According to DFT (r2SCAN), tetragonal NpSi3 (neptunium silicide) (P4/mmm, #123) (+2.4% (001) biaxial strain) has an atomic volume of 17.1 Å³/atom. According to HSE12s, cubic Li-Cu compound LiCu3 (Pm-3m, #221) has an atomic volume of 12.4 Å³/atom. According to DFT-PBEsol, trigonal Ca3PbSn2O9 (calcium lead tin oxide) (P-3m1, #164) has an atomic volume of 13.8 Å³/atom. According to DFT-PBEsol, In2Se (Fmm2) (at 4.5 GPa) has an atomic volume of 22.7 Å³/atom. At the DFT (r2SCAN) level, trigonal Hf2N2Se (P-3m1, #164) shows an atomic volume of 14.9 Å³/atom. According to DFT-PBEsol, trigonal HfTi2C2 (hafnium titanium carbide) (P3m1, #156) (5 GPa) has an atomic volume of 12.6 Å³/atom. At the GFN1-xTB (tight binding) level, rhombohedral ordered In0.25Ga0.75P0.5As0.5 (R3m, #160) shows an atomic volume of 23.6 Å³/atom. At the SOGGA level, cubic Mg-Ir-Rh-Al compound MgIrRhAl (F-43m, #216) (+3% (001) biaxial strain) shows an atomic volume of 14.2 Å³/atom. At the DFT (r2SCAN) level, tetragonal GeMn2Se4 (I-42m, #121) (uniaxially strained by -0.8% along [001]) (remark: doubtful: it relaxed to a cell whose proportions differ from the given one's by over 8%) shows an atomic volume of 26.4 Å³/atom. When unstrained GeMn2Se4 (Pnma) is measured, the volume is 23.35 Å³/atom (diffraction). According to HISS, orthorhombic As2In3Sb (Immm, #71) (+3% (001) biaxial strain) has an atomic volume of 24.9 Å³/atom. At the DFT-PBEsol level, Ag5Ga3 (C2/m) shows an atomic volume of 16.4 Å³/atom. At the rVV10 level, triclinic C4H12F4O2S2Sn2 (P-1, #2) shows an atomic volume of 11.7 Å³/atom. Experimentally, C4H12F4O2S2Sn2 (P-1) has a volume of 11.90 Å³/atom (100 K, diffraction). At the PET-MAD-S 1.6 (machine-learned potential) level, ilmenite CdSnO3 (R-3) (-1.2% uniaxial strain along [1-100]) shows an atomic volume of 13.0 Å³/atom. According to hybrid DFT (HSE06), trigonal Au-Ag-Cu-Bi compound Au3Ag4Cu2Bi3 (P3m1, #156) has an atomic volume of 20.8 Å³/atom. At the SevenNet-0 (machine-learned potential) level, CaCl2-type O2Pt shows an atomic volume of 11.3 Å³/atom. At the DFT (r2SCAN) level, orthorhombic Mg2AgAlS4 (magnesium silver aluminum sulfide) (Aem2, #39) shows an atomic volume of 21.9 Å³/atom. According to hybrid DFT (HSE06), hexagonal FGeO3PbTl (P-6m2, #187) (10 GPa) has an atomic volume of 17.3 Å³/atom. At the PET-OMat-S (machine-learned potential) level, CoPd3Ni4 (I4/mmm) shows an atomic volume of 12.6 Å³/atom. At the DFT-PBEsol level, tetragonal Ta-Rh-Al compound TaRh2Al5 (I4/mmm, #139) (6 GPa) shows an atomic volume of 14.1 Å³/atom. At the HSE06+D3 level, AlInTe3 (R3m) shows an atomic volume of 31.5 Å³/atom. At the hybrid DFT (HSE06) level, tetragonal ordered AuIn0.5Ga0.5Te2 (I-42m, #121) shows an atomic volume of 31.7 Å³/atom. At the EAM (force field) level, orthorhombic Pt-Pd-Cu compound PtPd4Cu3 (Pmmm, #47) shows an atomic volume of 13.7 Å³/atom. According to DFT (r2SCAN), tetragonal Np (P4/nmm, #129) has an atomic volume of 18.1 Å³/atom. When Np (Pnma) is measured, the volume is 19.22 Å³/atom (diffraction). According to hybrid DFT (HSE06), tetragonal TmMn2Ge2 (thulium manganese germanide) (I4/mmm, #139) (remark: doubtful) has an atomic volume of 18.8 Å³/atom.